DFT results

1. tetragonal Ca₂Ir₃As₄ (calcium iridium arsenide) in No. 99: DFT-LDA V/N 18.2 Å^3/atom
2. hexagonal Ta-W compound TaW₂ in No. 194: HSE06 hybrid DFT V/N 17.3 Å^3/atom
3. tetragonal Ba₂TiO₃F₂ in No. 129: HSE06 hybrid DFT V/N 15.6 Å^3/atom
4. palmierite-type Ba₃Nb₂O₈, +0.5% biaxial strain in the (0001) plane: PET-OMat-S+D3(BJ) (machine-learned potential) V/N 17.9 Å^3/atom [expt.: unstrained Ba3Nb2O8 (R-3m): volume 17.29 Å³/atom (diffraction)]
5. Ba2ScFeO6 in P4/mmm, P4/mmm order with 67% unlike pairs: r2SCAN meta-GGA V/N 13.1 Å^3/atom
6. V2Sn in I4/mmm, +4.5% biaxial strain in the (001) plane: PET-MAD-S 1.6 (machine-learned potential) V/N 16.5 Å^3/atom
7. AgGaSe2 in Fdd2: DFT (PBEsol) V/N 24.3 Å^3/atom [expt.: AgGaSe2 (I-42d): volume 24.26 Å³/atom (diffraction)]
8. RbTaP2O8 in C2/m, +0.5% uniaxial strain along [001]: DFT (PBEsol) V/N 16.1 Å^3/atom
9. tetragonal Ru-Ni-Al compound RuNiAl₂ in No. 123: MS0 V/N 12.5 Å^3/atom
10. CdHg3S4 in R3m: PET-MAD-S 1.6+D3(BJ) (machine-learned potential) V/N 25.5 Å^3/atom
11. monoclinic BiSb₃S₂Se₂Te₂ in No. 6, -3.6% uniaxial strain along [100]: HSE06+D3 V/N 28.5 Å^3/atom
12. hexagonal ZrTiGe (zirconium titanium germanide) in No. 189: vdW-DF2 V/N 19.9 Å^3/atom
13. monoclinic Cs₂Mg₂Zn₆As₃P₃ in No. 5, C2 order with 67% unlike pairs: DFT (PBEsol) V/N 22.5 Å^3/atom
14. tetragonal Sr₂RhZnN (strontium rhodium zinc nitride) in No. 123: r2SCAN meta-GGA V/N 22.1 Å^3/atom
15. trigonal Mg₄ZnHgAs₄ (magnesium zinc mercury arsenide) in No. 156: HSE06 hybrid DFT V/N 20.9 Å^3/atom
16. orthorhombic Cr-Mn-Ni compound CrMn₃Ni₂ in No. 38: r2SCAN meta-GGA V/N 10.5 Å^3/atom
17. orthorhombic Y-Ag compound YAg in No. 63: HSE12s V/N 25.2 Å^3/atom [expt.: YAg (Pm-3m): volume 23.52 Å³/atom (diffraction)]
18. rhombohedral RbYIn₂Br₆ (rubidium yttrium indium bromide) in No. 146, +1.6% biaxial strain in the (10-10) plane: DFT (PBEsol) V/N 38.4 Å^3/atom
19. rhombohedral Nb-Ni compound Nb₇Ni in No. 166: DFT (PBEsol) V/N 16.7 Å^3/atom
20. tetragonal Hf-Ta-Nb compound HfTa₃Nb₄ in No. 139: r2SCAN meta-GGA V/N 18.4 Å^3/atom
21. cubic titania (TiO₂) in No. 227: DFT (PBEsol) V/N 24.2 Å^3/atom [expt.: TiO2 (P42/mnm): volume 10.39 Å³/atom (diffraction)]
22. monoclinic lanthanum disilicate (La₂Si₂O₇) in No. 12: r2SCAN meta-GGA V/N 14.7 Å^3/atom [expt.: La2Si2O7 (P-1): volume 13.17 Å³/atom (diffraction)]
23. trigonal Ti-Ag-Ga compound Ti₅Ag₃Ga₂ in No. 156: DFT (PBEsol) V/N 16.4 Å^3/atom
24. orthorhombic Li-Ga-Al-In compound Li₂Ga₃AlIn₂ in No. 71: DFT (PBEsol) V/N 18.4 Å^3/atom
25. cubic Hf-Co-Mg compound Hf₂CoMg in No. 216: DFT (PBEsol) V/N 17.4 Å^3/atom
26. trigonal Ti-Mo-Al compound Ti₃MoAl₂ in No. 164, -1.5% uniaxial strain along [0001]: EAM (force field) V/N 17.6 Å^3/atom
27. orthorhombic SbAl₇As₈ in No. 25: PET-OMAD-S (machine-learned potential) V/N 23.9 Å^3/atom
28. monoclinic Y₅S₆ (yttrium sulfide) in No. 12: DFT (PBEsol) V/N 21.9 Å^3/atom
29. monoclinic MgTiS₃ (magnesium titanium sulfide) in No. 15: r2SCAN meta-GGA V/N 21.7 Å^3/atom
30. hexagonal W₂AlC (tungsten aluminum carbide) in No. 194: r2SCAN meta-GGA V/N 13.2 Å^3/atom
31. cubic WSi (tungsten silicide) in No. 198: MACE-MPA-0 (machine-learned potential) V/N 14.7 Å^3/atom
32. orthorhombic ZnWSe₄ (zinc tungsten selenide) in No. 30: DFT (PBEsol) V/N 20.9 Å^3/atom